Computed values

When ZrMo2O8 (space group P-3m1) (under 1.5 GPa) is calculated with r2SCAN0, the calculated direct band gap is 5.651 eV.

When NaBaHfNbO6 (space group F-43m) is calculated with HSE06@PBE, the calculated direct band gap is 4.332 eV.

When InAl3P2SbAs (space group Cm) (-2% biaxial strain parallel to (100)) is calculated with HSE, the calculated direct band gap is 1.699 eV, the hole effective mass (harmonic mean over directions) is 0.258 m_0, the E_strain is 10.04 meV per atom and the average of the two in-plane principal stresses (tension taken as positive) is -3.385 GPa.

When GaBr2 (space group C2/m) (under 1.5 GPa) is calculated with evGW0@PBEsol, the calculated direct band gap is 4.305 eV and the median energy of optical transitions is 8.780 eV.

We ran revTPSS on MoSe2 (space group P-6m2) (under 0.5 GPa) and found that its calculated direct band gap is 1.580 eV. Experiment gives MoSe2 (P63/mmc) at ambient pressure a smallest direct gap of 1.47 eV (single crystal, optical absorption).

When CdAl2O4 (space group P-42m) is calculated with QSGW, the calculated direct band gap is 6.212 eV.

We ran r2SCAN+rVV10 on SeO2 (space group P42/mbc) (+6.75% shear strain between [110] and [001]) and found that its calculated direct band gap is 4.155 eV.

When stannite Cu2HgGeS4 (space group I-42m) (under uniaxial strain of +2% in the [100] direction) is calculated with r²SCAN, the calculated direct band gap is 0.253 eV. Experimentally, unstrained Cu2HgGeS4 (high-temperature orthorhombic, Pmn21) has a band gap of 1.6 eV.

We ran DSH on C22H12N2O2S (space group P-1) (at 2 GPa) and found that its calculated direct band gap is 2.130 eV.

We ran HSE on BaTiAs2O8 (space group P-3) (+3% biaxial strain parallel to (0001)) and found that its calculated direct band gap is 4.541 eV, its E_strain is 4.265 meV per atom and its average of the two in-plane principal stresses (tension taken as positive) is 1.728 GPa.

We ran HSE on Rb4WO5 (space group I4) and found that its calculated direct band gap is 4.263 eV.

We ran TPSSh on NaLiZnS2 (space group P3m1) and found that its calculated direct band gap is 2.814 eV. Experimentally, NaLiZnS2 (alloy, P-3m1) has a band gap of 3.41 eV (UV-Vis transmission).

We ran r2SCANh on Ga3AlPAs3 (space group Pmm2) (under uniaxial strain of +1.5% in the [100] direction) and found that its calculated direct band gap is 1.954 eV.

When In3GaSe4 (space group P3m1) (-0.8% uniaxial strain along [11-20]) is calculated with PBE0@PBE, the calculated direct band gap is 1.746 eV.

We ran B3LYP on tetragonal WO3 (space group P4/ncc) (under uniaxial strain of +2.4% in the [100] direction) and found that its calculated direct band gap is 2.027 eV. Measurements on unstrained WO3 (P21/c) find a smallest direct gap of 3.5 eV (direct optical gap, photoelectrochemical).

We ran HSE on a sheet of Bi2O2ClBr (-2% biaxial strain in its plane) and found that its calculated direct band gap is 4.322 eV.

When PbBi2S4 (space group R-3m) is calculated with DD-RSH-CAM, the calculated direct band gap is 1.306 eV.

We ran LDA (VWN) on CsRbLa2O4 (space group P-6m2) and found that its calculated direct band gap is 3.055 eV.

We ran r²SCAN on C14H14Cl2HgN2O (space group P-1) and found that its calculated direct band gap is 2.377 eV.

When Li5PS4Cl2 (space group Amm2) (under uniaxial strain of -3% in the [010] direction) is calculated with LDA, the calculated direct band gap is 2.517 eV.

We ran r²SCAN on RbSc5Te4Se4 (space group Cm) ((001)-plane biaxial strain: +3.6%, cell clamped out of plane) and found that its calculated direct band gap is 1.232 eV.

When GaBPAs (space group R3m) (+2.4% biaxial strain in the (0001) plane, other dimensions held) is calculated with GLLB-SC, the calculated direct band gap is 1.372 eV.

We ran HSE on Ga4NP2As (space group Cm) (-3% uniaxial strain along [001]) and found that its calculated direct band gap is 0.652 eV.

When CTe2 (space group Pnma) is calculated with DD-RSH-CAM, the calculated direct band gap is 1.923 eV.